Computed values

SbGaSe2Te [Cm], +2% biaxial strain in the (100) plane by PBE+D3 => computed band gap 0.00 eV
Ge2SbBiTe5 [P3m1] by HSE06@PBE => computed band gap 0.66 eV
ScSbSe2Te [R3m] by vdW-DF-cx => computed band gap 0.30 eV
In2AlGaSSe3 [P3m1], -0.8% uniaxial strain along [1-100] by PBE+D3(BJ) => computed band gap 0.69 eV
β-Si3N4, at 4 GPa, started as P63/m by PBEsol => computed band gap 4.22 eV [observed: Si3N4 (c (cubic), Fd-3m) at ambient pressure: band gap 4.8 eV]
one-dimensional long-period superstructure PdCu3 [P4/mmm], at 4.5 GPa by r2SCAN => computed band gap 0.00 eV [observed: PdCu3 (Fm-3m) at ambient pressure: band gap 0 eV (a metal, no gap)]
MgFe6Ga6 [P6/mmm] by PBE => computed band gap 0.00 eV
TiPtSi [F-43m], -1.6% biaxial strain in the (001) plane by GW (G₀W₀@PBEsol) => computed band gap 1.20 eV
Mg3ZnO4 [Cmmm], +2.4% biaxial strain in the (001) plane by GW (G₀W₀@PBE) => computed band gap 5.14 eV
PbSrTi2O6 [P4/mmm] by HSE06 => computed band gap 2.71 eV [observed: Pb0.5Sr0.5TiO3 (alloy): optical gap 3.55 eV (film)]
B6N5As [R32] by LDA => computed band gap 1.44 eV
TaWSe2Te2 [P-6m2], at 4 GPa by PBE => computed band gap 0.00 eV
CaBe2CS [P3m1] by PBE0@PBE => computed band gap 2.83 eV
rhombohedral LaAlO3 by PBEsol => computed band gap 3.95 eV [observed: band gap 5.6 eV (single crystal, optical measurement)]
NaLaHf2O6 [Amm2] by SCAN => computed band gap 4.23 eV
Mn3ZnF8 [P-42m] by PBEsol (remark: doubtful) => computed band gap 1.70 eV
Ti2CS MAX phase by optB88-vdW => computed band gap 0.00 eV [observed: band gap 0 eV (MAX phase, a metal, no gap)]
K2SnTe3 [Cmce], -2.25% biaxial strain in the (010) plane, other dimensions held by GLLB-SC => computed band gap 1.94 eV
Li3N [P6/mmm] by GW (G₀W₀@PBE) => computed band gap 1.78 eV [observed: band gap 2.18 eV (hexagonal alpha-Li3N, single crystal, optical measurement)]
PbFCl-type BaHBr by HSE06@PBE => computed band gap 4.22 eV
Cd2SSe [P3m1] by GW (G₀W₀@PBE) => computed band gap 1.53 eV
Sc4AlN5 [I4/mmm] by rSCAN => computed band gap 0.45 eV
Ag2CuBr3 [P-3m1] by HSE06 => computed band gap 1.75 eV
Hf4Zr2CN5 [Cm] by r2SCAN => computed band gap 0.00 eV
SiGe [I-4m2], +2% uniaxial strain along [110] by GW (G₀W₀@PBE) => computed band gap 0.80 eV [observed: Si0.5Ge0.5 (alloy, amorphous): optical gap 1.45 eV (film, hydrogenated a-Si,Ge:H, about 50 at.% Ge, glow discharge, Tauc plot)]
Hg2ZnTe3 [C2] by HSE06@PBE => computed band gap 1.21 eV
Y2O2Se [P-3m1], +2% uniaxial strain along [0001] by PBE => computed band gap 2.00 eV
Mn2FeTe3 [R-3c], +1.5% biaxial strain in the (0001) plane by PBEsol => computed band gap 0.00 eV
NaBrF [I4/mmm] by r2SCAN => computed band gap 1.10 eV
zinc-blende CdS by GW (G₀W₀@PBE) => computed band gap 2.16 eV [observed: band gap 2.46 eV (zincblende, 298 K)]
α-CuInSe2, -2% uniaxial strain along [001] by PBE+D3(BJ) => computed band gap 0.00 eV [observed: unstrained CuInSe2 (chalcopyrite, I-42d): band gap 1.0 eV (298 K)]
NbS2Cl2 [C2/m], -1.2% uniaxial strain along [001] by HSE06@PBE => computed band gap 2.25 eV [observed: unstrained NbS2Cl2 (C2/m): band gap 1.89 eV (single crystal, 298 K, indirect, optical absorption)]